First-principles data

Ba3SrTaNbO9 in No. 156
functional: OFR2
volume: 15.5 Å³ per atom

Mg3BeC4N8 in I222
functional: PBEsol
volume: 12.7 Å³ per atom

Sc2O3 in No. 167
functional: MACE-MPA-0 (machine-learned potential)
volume: 12.0 Å³ per atom
lab value: Sc2O3 (Ia-3): volume = 11.89 Å³/atom (296 K, diffraction)

ScBiO3 in No. 62
functional: SevenNet-l3i5 (machine-learned potential)
volume: 13.4 Å³ per atom
lab value: ScBiO3 (C2): volume = 13.73 Å³/atom (diffraction)